First-principles data

At the GGA-PBEsol level, orthorhombic YScGaN₃ [Imm2, #44] shows a cell length a of 3.196 angstrom, a unit-cell parameter b of 4.663 angstrom, a lattice constant c of 9.493 angstrom, a crystal density of 5.766 g/cm^3 and a ⟨dNN⟩ of 2.193 angstrom.
According to GGA-PBE, Cu6PtGa [P4/mmm] (-1% biaxial strain in the (110) plane) has a cell length a of 3.761 angstrom, a lattice constant c of 7.247 angstrom, a crystal density of 10.47 g/cm^3, a ⟨dNN⟩ of 2.602 angstrom, a d_min(Pt–first shell) of 2.629 angstrom and a longest Pt–X distance (X = first-shell neighbor) of 2.687 angstrom.
At the GGA-PBE level, rhombohedral KPd₂O₃ [R-3m, #166] ((0001) plane strained biaxially by +0.5%) shows a cell length a of 6.260 angstrom, a lattice constant c of 18.49 angstrom, a crystal density of 4.762 g/cm^3, a ⟨dNN⟩ of 2.165 angstrom, a d_min(K–first shell) of 2.698 angstrom and a longest K–X distance (X = first-shell neighbor) of 2.827 angstrom. When unstrained KPd2O3 (R-3m) is measured, a = 6.073, c = 18.777 Å (293 K, diffraction).
At the GGA-PBEsol level, monoclinic Ti₄Si₃Ge [P2/m, #10] shows a cell length a of 4.283 angstrom, a unit-cell parameter b of 3.613 angstrom, a lattice constant c of 7.537 angstrom, a crystal density of 4.971 g/cm^3, a ⟨dNN⟩ of 2.598 angstrom and an interaxial angle β in the conventional cell of 93.79 °.
At the PBE+D3(BJ) level, Al2NP [P3m1] shows a cell length a of 3.291 angstrom, a lattice constant c of 11.50 angstrom, a crystal density of 3.048 g/cm^3 and a ⟨dNN⟩ of 2.106 angstrom.
According to GGA-PBE, orthorhombic Hg₅S₃SeTe [Imm2, #44] (pressure: 8 GPa) has a cell length a of 4.233 angstrom, a unit-cell parameter b of 4.233 angstrom, a lattice constant c of 29.02 angstrom, a crystal density of 8.339 g/cm^3, a ⟨dNN⟩ of 2.538 angstrom and a mean bond length between the Hg site and its 4 nearest neighbours of 2.569 angstrom.
At the GGA-PBE level, trigonal Mg₄S₂SeTe [P3m1, #156] ((0001) plane strained biaxially by -4.5%) shows a cell length a of 4.026 angstrom, a lattice constant c of 14.29 angstrom, a crystal density of 3.047 g/cm^3, a ⟨dNN⟩ of 2.497 angstrom, a d_min(Te–first shell) of 2.685 angstrom and a longest Te–X distance (X = first-shell neighbor) of 2.783 angstrom.
According to PBE+U, cubic Gd₆Pd₁₃Zn₄ [Im-3m, #229] has a cell length a of 9.595 angstrom.
At the GGA-PBEsol level, orthorhombic IrWO₅ [Amm2, #38] shows a cell length a of 3.754 angstrom, a unit-cell parameter b of 3.911 angstrom, a lattice constant c of 12.31 angstrom, a crystal density of 8.382 g/cm^3 and a ⟨dNN⟩ of 1.885 angstrom.
According to GGA-PBEsol, trigonal MnFe₂Co [P3m1, #156] has a cell length a of 2.433 angstrom, a lattice constant c of 7.734 angstrom, a crystal density of 9.445 g/cm^3 and a ⟨dNN⟩ of 2.380 angstrom.
At the GGA-PBE level, rhombohedral SnSi₄C₅ [R3m, #160] shows a cell length a of 3.193 angstrom, a lattice constant c of 39.43 angstrom, a crystal density of 4.165 g/cm^3, a ⟨dNN⟩ of 1.912 angstrom, a d_min(Si–first shell) of 1.851 angstrom and a longest Si–X distance (X = first-shell neighbor) of 1.946 angstrom.
At the GGA-PBEsol level, orthorhombic NaLiCr₂F₈ [Immm, #71] ((100) plane strained biaxially by +1.6%) shows a cell length a of 6.022 angstrom, a unit-cell parameter b of 6.667 angstrom, a lattice constant c of 7.263 angstrom, a crystal density of 3.256 g/cm^3, a ⟨dNN⟩ of 1.937 angstrom and a d_min(Cr–first shell) of 1.876 angstrom.
At the LDA level, tetragonal ZnSc₂SiO₆ [I4/m, #87] (pressure: 2 GPa) shows a cell length a of 5.094 angstrom, a lattice constant c of 7.131 angstrom, a crystal density of 5.014 g/cm^3, a ⟨dNN⟩ of 1.831 angstrom, a d_min(O–first shell) of 1.693 angstrom and a longest O–X distance (X = first-shell neighbor) of 1.872 angstrom.
According to GGA-PBEsol, tetragonal manganese gallium nitride [P4/mmm, #123] ((001) plane strained biaxially by -3%) (remark: not the ground state) has a cell length a of 3.633 angstrom, a lattice constant c of 3.786 angstrom, a crystal density of 8.260 g/cm^3, a ⟨dNN⟩ of 1.982 angstrom, a d_min(Ga–first shell) of 2.569 angstrom and a longest Ga–X distance (X = first-shell neighbor) of 2.624 angstrom.
At the GGA-PBE level, monoclinic ScBN₂ [Cm, #8] ((001) plane strained biaxially by -1%) shows a cell length a of 14.74 angstrom, a unit-cell parameter b of 2.849 angstrom, a lattice constant c of 5.794 angstrom, a crystal density of 3.597 g/cm^3, a ⟨dNN⟩ of 1.712 angstrom and a d_min(B–first shell) of 1.426 angstrom.
According to GGA-PBEsol, BaCaTi2O6 [P4/mmm] (+1% uniaxial strain along [001]) has a cell length a of 5.527 angstrom, a lattice constant c of 3.942 angstrom, a crystal density of 5.091 g/cm^3, a ⟨dNN⟩ of 2.118 angstrom, a d_min(Ti–first shell) of 1.955 angstrom and a longest Ti–X distance (X = first-shell neighbor) of 1.971 angstrom.
At the LDA level, cubic magnesium oxide [Fm-3m, #225] (-0.8% axial strain in the [111] direction) shows a cell length a of 4.155 angstrom, a crystal density of 3.733 g/cm^3, a ⟨dNN⟩ of 2.077 angstrom, a d_min(Mg–first shell) of 2.077 angstrom, a longest Mg–X distance (X = first-shell neighbor) of 2.077 angstrom and a strain averaged over the two transverse directions of 0.136 %. Measurements on unstrained MgO (fcc, Fm-3m) find a = 4.2 Å. Measurements on unstrained MgO (rock salt, Fm-3m) find a density of 3.579 g/cm³ (293 K, bulk density).
According to GGA-PBEsol, orthorhombic IrCo₂Al [Immm, #71] (-1.5% axial strain in the [100] direction) has a cell length a of 2.790 angstrom, a unit-cell parameter b of 4.121 angstrom, a lattice constant c of 8.367 angstrom, a crystal density of 11.64 g/cm^3, a ⟨dNN⟩ of 2.463 angstrom and a d_min(Al–first shell) of 2.455 angstrom.
According to GGA-PBEsol, monoclinic CoZnO₂ [Cm, #8] ((001) plane strained biaxially by -1%) has a cell length a of 11.75 angstrom, a unit-cell parameter b of 3.175 angstrom, a lattice constant c of 7.630 angstrom, a crystal density of 5.654 g/cm^3, a ⟨dNN⟩ of 1.945 angstrom and a d_min(O–first shell) of 1.930 angstrom.
According to GGA-PBE, ferroelectric orthorhombic hafnium oxide has a cell length a of 5.268 angstrom, a unit-cell parameter b of 5.048 angstrom, a lattice constant c of 5.079 angstrom, a crystal density of 10.35 g/cm^3, a ⟨dNN⟩ of 2.068 angstrom and a d_min(O–first shell) of 2.039 angstrom. In experiments on HfO2 (tetragonal, P42/nmc), the density is 10010 kg/m³.
According to GGA-PBEsol, Ruddlesden–Popper Li₂La₂Ti₃O₁₀ ((110) plane strained biaxially by -2%) has a cell length a of 3.824 angstrom, a lattice constant c of 25.72 angstrom, a crystal density of 5.260 g/cm^3, a ⟨dNN⟩ of 1.964 angstrom, a d_min(Ti–first shell) of 1.762 angstrom and a longest Ti–X distance (X = first-shell neighbor) of 1.951 angstrom. In experiments on unstrained Li2La2Ti3O10 (I4/mmm), a = 3.83, c = 26.56 Å (powder X-ray diffraction).
At the r²SCAN level, TaWMo2 [P2/m] (-2% biaxial strain in the (001) plane) shows a cell length a of 2.719 angstrom, a unit-cell parameter b of 4.400 angstrom, a lattice constant c of 5.391 angstrom, a crystal density of 14.52 g/cm^3, a ⟨dNN⟩ of 2.713 angstrom and a d_min(Mo–first shell) of 2.711 angstrom.
At the GGA-PBEsol level, tetragonal AlZrCN [P4/mmm, #123] shows a cell length a of 3.124 angstrom, a lattice constant c of 4.527 angstrom, a crystal density of 5.421 g/cm^3, a ⟨dNN⟩ of 2.209 angstrom, a d_min(Al–first shell) of 2.209 angstrom and a longest Al–X distance (X = first-shell neighbor) of 2.264 angstrom.
At the PBE+D3(BJ) level, CaScNH2 [P-6m2] shows a cell length a of 3.477 angstrom, a lattice constant c of 8.602 angstrom, a crystal density of 1.863 g/cm^3 and a ⟨dNN⟩ of 2.175 angstrom.